rock-salt strontium sulfide; DFT (LDA); volume: 26.0 A^3/atom; vs measured: volume = 27.27 Å³/atom (diffraction)
ZrPtGe$_{2}$ (Pmn2$_{1}$); PET-MAD-S 1.6 (machine-learned potential); volume: 18.0 A^3/atom